Q: What does rVV10 give for C₂H₃As in Cmc2₁?
A: The average volume per atom is 13.6 Å3/atom.

Q: What does revTPSS give for InAlPBi in P3m1?
A: The average volume per atom is 28.1 Å3/atom.

Measurements on NpAs2 (P4/nmm) find a volume of 20.95 Å³/atom (diffraction).
Task: estimate the DFT-PBEsol result for NpAs₂ (neptunium diarsenide) in P4/nmm.
Answer: average volume per atom 20.1 Å3/atom

Q: What does WC give for the barium iridium zinc oxide Ba₂IrZnO₆ in Fm3̄m?
A: The average volume per atom is 13.1 Å3/atom.